SrCaSn₂TeS₃ [#6]; r²SCAN (remark: doubtful); long-wavelength refractive index (mean over directions): 2.683
Ba₂RuZnO₆ [#225], [111] axis strained uniaxially by +1%; PBEsol+DMFT (remark: not the ground state); largest lasting moment of a d shell in the paramagnet: 1.374 μB; largest instantaneous moment of a d shell: 2.074 μB; mass enhancement of the quasiparticles: 2.081
InGaSeTe [#156]; MACE-MPA-0+D3(BJ) (machine-learned potential); volume: 29.8 Å³/atom
K₅H₄Br [#71], in the K₅H₄Cl lattice; r²SCAN; mean distance to the nearest neighbour: 2.808 Å; mean distance from the Br site to its 6 nearest neighbours: 3.106 Å
AgAlSn [F-43m]; DFT-LDA; lowest optical phonon at the zone centre (negative if imaginary): 152.0 cm⁻¹
Sc₂InYN₄ [#10]; GGA-PBEsol (remark: doubtful); mean electronic relative permittivity: 10.44; long-wavelength refractive index (mean over directions): 3.231
hexagonal FeGe [P6/mmm], +3% biaxial strain in the (10-10) plane; HISS; calculated band gap: 0.00 eV [expt.: unstrained FeGe (hexagonal kagome (CoSn type), P6/mmm): band gap = 0 eV (metallic, no gap)]
CaIr₂SiGe [#107], +2% isotropic strain within the (100) plane; GGA-PBEsol; density of states within about 0.2 eV of the Fermi level: 0.288 states/eV per atom; energy relative to the unstrained cell: 10.52 meV/atom; mean in-plane stress, positive in tension: 4.733 GPa
Nb₂Cu [#129]; GGA-PBEsol; resistivity at 300 K: 25.3 μΩ cm
W₃MoC₄ [#38]; BEEF-vdW; calculated band gap: 0.00 eV
Cs₄Sr₄P₂BiAs [#107]; DFT-LDA; energy of mixing from Cs2Sr2PAs and Cs2Sr2PBi in the P4mm structure: 3.287 meV/atom
MgPt₂Ni [#65], +4.5% [010]/[100] shear strain; AM05; density of states within about 0.2 eV of the Fermi level: 0.986 states/eV per atom; mean Fermi velocity: 3.555 10⁵ m/s; largest spin moment on one atom: 0.000 μB; energy relative to the unstrained cell: 9.913 meV/atom; shear stress: 5.126 GPa
SnZnSe2 [R3m], at 1 GPa; HSE06+D3(BJ); volume: 25.2 Å³/atom
Ag₂Pd₃Zn [#123]; optB86b-vdW; density of states within about 0.2 eV of the Fermi level: 0.323 states/eV per atom
SrRuPb₂O₆ [#148]; HSE; formation energy: -1.30 eV/atom
Cd₃ZnSe₄ [#160]; GGA-PBEsol; lowest optical phonon at the zone centre (negative if imaginary): 28.24 cm⁻¹; mean lattice thermal conductivity at 300 K: 4.672 W/(m K); lattice thermal conductivity across the c axis at 300 K: 4.769 W/(m K); mean lattice thermal conductivity at 300 K with a single isotope of each element: 4.762 W/(m K)